Computed values

In experiments on Ti2Pd (I4/mmm), the volume is 16.00 Å³/atom (diffraction). When MoSi2-type Ti2Pd [I4/mmm] is calculated with DFT (PBE), the atomic volume is 16.2 Å³/atom.

When substitutional Zn on the Au site (Zn_Au) in Au-Cu compound Au2Cu [P-3m1] (1 out of 18) is calculated with AM05, the average DOS within approximately ±0.4 eV of the Fermi level is 0.284 states/eV per atom.

When W3MoSe8 [Imm2] is calculated with r²SCAN0, the theoretical maximum bandgap in the neighbourhood of the Fermi energy is 2.193 eV and the theoretical energy of the lowest unoccupied state relative to the highest occupied state is 2.193 eV.

We ran LAK on In2SnSiO7 [Cm] and found that its electron band mass is 0.31 m0.